Simulation summary

CMoN3Ti3 in Amm2, under biaxial strain of -3% in the (001) plane by GFN1-xTB (tight binding) -> V/N 9.4 Å³/atom
CoO2Zn in P3m1, under biaxial strain of +1.5% in the (0001) plane by rigid-ion Morse (force field) (remark: not the ground state) -> V/N 11.9 Å³/atom
Fe2Mn3Pt3 in P4mm by DFT-PBEsol (remark: doubtful) -> V/N 12.6 Å³/atom
BaN8Si6 in Imm2, under biaxial strain of -0.5% in the (100) plane by MACE-MPA-0 (machine-learned potential) -> V/N 12.2 Å³/atom
ordered Ga0.5Al0.5P in R3m, under biaxial strain of +1.2% in the (0001) plane by DFT-PBE -> V/N 21.5 Å³/atom
GaSe4Ta in P2/m, uniaxial strain ε = +1.5% along [001] by rev-vdW-DF2 -> V/N 23.9 Å³/atom
In2LuN6Sc2Y in C2, under an applied pressure of 2 GPa by DFT-PBE -> V/N 12.8 Å³/atom
GeO4Te in Cmmm, under an applied pressure of 15 GPa by PET-MAD-S 1.6 (machine-learned potential) -> V/N 11.1 Å³/atom
AlCuSe2 in R-3m by PET-OMat-S (machine-learned potential) -> V/N 22.5 Å³/atom [observed: AlCuSe2 (I-42d): volume 21.54 Å³/atom (diffraction)]
GeScSbSe4 in I-4m2, -1.2% uniaxial strain along [001] by PET-OMat-S (machine-learned potential) -> V/N 25.0 Å³/atom
cubic perovskite BaGeO3, under an applied pressure of 4 GPa by DFT-r2SCAN -> V/N 11.8 Å³/atom
Al2AsGa3Sb4 in Cm, under biaxial strain of -3% in the (001) plane by MACE-MPA-0+D3(BJ) (machine-learned potential) -> V/N 26.7 Å³/atom
SnGe3 in P3m1 by rev-vdW-DF2 -> V/N 27.1 Å³/atom
AuIn3 in Immm by MACE-MPA-0 (machine-learned potential) -> V/N 25.3 Å³/atom
SrAl2PbO6 in P4/mmm, at 12 GPa by PET-OMAD-S (machine-learned potential) -> V/N 10.0 Å³/atom
hexagonal CdTe by DFT-PBE -> V/N 36.4 Å³/atom [observed: CdTe (F-43m): volume 34.01 Å³/atom (diffraction)]